Simulation summary

* Bi2AlFeO6 (space group R3): WC (remark: not the ground state) single-crystal elastic constant C33 180.7 GPa, single-crystal elastic constant C44 65.14 GPa, Hill-averaged Poisson ratio 0.287, longitudinal acoustic velocity (polycrystalline average) 5.188 km s⁻¹, aggregate shear-wave velocity VS 2.835 km s⁻¹, elastic-constant Debye temperature TD 414.2 K
* cubic Cu4SnN4 (space group P-43m, #215): PBE D(E) averaged from about 0.2 eV below to about 0.2 eV above EF 0.708 states/eV per atom
* GaAlN2 (space group Cm): PBE density 4.616 g/cm³, mean NN distance 1.919 Å
* magnesioferrite (magnesium ferrite): r2SCAN (remark: not the ground state) largest local magnetic moment (spin contribution) 4.147 μB; vs observed: ordered moment 3.89 μB (spinel, for Fe, Fe3+ on tetrahedral A site, 14 mol% Mg on A sites, neutron diffraction)
* orthorhombic MgRu6As2P2 (space group Amm2, #38), ε_biax = -1% in the (001) plane: PBE lattice parameter a 3.599 Å, b-axis length 6.991 Å, c 12.58 Å, density 8.838 g/cm³, mean NN distance 2.435 Å, minimum distance from Mg to its nearest neighbors 2.837 Å
* monoclinic GeTi2O6 (space group C2, #5): MACE-MPA-0 (machine-learned potential) lowest optical phonon frequency at Γ (imaginary shown as negative) 74.57 cm-1
* AgIn (space group P-6m2), +0.75% uniaxial strain along [11-20]: r2SCAN lowest optical phonon frequency at Γ (imaginary shown as negative) 68.70 cm-1
* monoclinic barium titanate (space group Pm, #6): rigid-ion Morse (force field) (remark: doubtful) V/N 12.8 Å³/atom; vs observed: BaTiO3 (R3m): volume 12.85 Å³/atom (diffraction)
* monoclinic RuNiCu4Al6 (space group P2/m, #10): SevenNet-0 (machine-learned potential) (remark: without LO-TO splitting) maximum zone-center phonon frequency (no LO-TO splitting) 431 cm-1
* NbMo2S3Se3 (space group P3m1), +0.75% biaxial strain in the (0001) plane: GFN1-xTB (tight binding) (remark: doubtful: it relaxed to a cell whose proportions differ from the given one's by over 8%) D(E) averaged from about 0.2 eV below to about 0.2 eV above EF 0.571 states/eV per atom, E_strained − E_unstrained 1.068 meV/atom, average in-plane stress (σxx + σyy)/2 (tensile > 0) 1.161 GPa
* orthorhombic ordered W0.75Mo0.25Ge0.25Si1.75 (space group Amm2, #38): PET-OMat-S (machine-learned potential) modulus of rigidity (Hill average) 152.7 GPa, Young's modulus E in the Hill approximation 367.2 GPa, Hill-averaged Poisson ratio 0.202, longitudinal acoustic velocity (polycrystalline average) 6.687 km s⁻¹, aggregate shear-wave velocity VS 4.086 km s⁻¹, elastic-constant Debye temperature TD 559.1 K
* monoclinic ordered ZnSn0.5Ge0.5N2 (space group Pc, #7): PBE (remark: doubtful: the differences between the cells may be largely numerical noise or rounding) harmonic mean of the directional hole effective masses 0.274 mₑ